U2O2Te (I4/mmm)
functional: r2SCAN meta-GGA
formation energy from the elements: -2.7 eV/atom

Mg2SeS (P3m1)
functional: r2SCAN meta-GGA
formation energy from the elements: -1.6 eV/atom

Sr2SiSe2S2 (P2_1/m)
functional: r2SCAN+rVV10
formation energy from the elements: -1.7 eV/atom

VWO4 (I4_1md)
functional: r2SCAN+U
formation energy from the elements: -2.3 eV/atom

FeTi2O2(PO4)2 (P2_1/c)
functional: r2SCAN+U
formation energy from the elements: -2.7 eV/atom

La3Ta2N6 (I4/mmm)
functional: r2SCAN meta-GGA
formation energy from the elements: -1.6 eV/atom

BeB2C2 (Pmmn)
functional: r2SCAN meta-GGA
formation energy from the elements: -0.1 eV/atom

LiBaPO4 (P31c)
functional: r2SCAN meta-GGA
formation energy from the elements: -2.9 eV/atom

Ca2NiCoN2 (Pmmm)
functional: r2SCAN meta-GGA
formation energy from the elements: -0.7 eV/atom

RbCu2Br3 (Cmcm)
functional: r2SCAN+rVV10
formation energy from the elements: -0.9 eV/atom

Ba2GdMoO6 (C2/m)
functional: r2SCAN+U
formation energy from the elements: -3.0 eV/atom

Zn2SnSiN4 (Pmn21)
functional: r2SCAN meta-GGA
formation energy from the elements: -0.5 eV/atom

Cd3Te2Se (Cc)
functional: r2SCAN+rVV10
formation energy from the elements: -0.6 eV/atom

Sr3ZnO4 (Cmmm)
functional: r2SCAN meta-GGA
formation energy from the elements: -2.5 eV/atom

CoTe6O13 (P-1)
functional: r2SCAN+U
formation energy from the elements: -1.2 eV/atom
observed: CoTe6O13 (R-3): formation enthalpy -2213 kJ/mol, or -1.147 eV per atom (at 298 K, by acid-solution calorimetry)

In2Ru2O7 (Fd-3m)
functional: r2SCAN meta-GGA
formation energy from the elements: -1.4 eV/atom

Nb3P (I-4)
functional: r2SCAN meta-GGA
formation energy from the elements: -0.7 eV/atom

TaO(AsO4) (Pnma)
functional: r2SCAN meta-GGA
formation energy from the elements: -2.2 eV/atom

Sc2IrO6 (P42/mnm)
functional: r2SCAN meta-GGA
formation energy from the elements: -2.4 eV/atom

NH4Be2(BO3)F2 (R3)
functional: r2SCAN+rVV10
formation energy from the elements: -2.1 eV/atom

Sr2TiO3F2 (P4/nmm)
functional: r2SCAN meta-GGA
formation energy from the elements: -3.7 eV/atom

CaFeTi2O6 (P42/nmc)
functional: r2SCAN+U
formation energy from the elements: -3.0 eV/atom

RbGd2CuS4 (Cmcm)
functional: r2SCAN meta-GGA
formation energy from the elements: -1.9 eV/atom

Ca2Al2SiO7 (P21)
functional: r2SCAN meta-GGA
formation energy from the elements: -3.3 eV/atom
observed: Ca2Al2SiO7 (gehlenite, P-421m): formation enthalpy -953.4 kcal/mol, or -3.445 eV/atom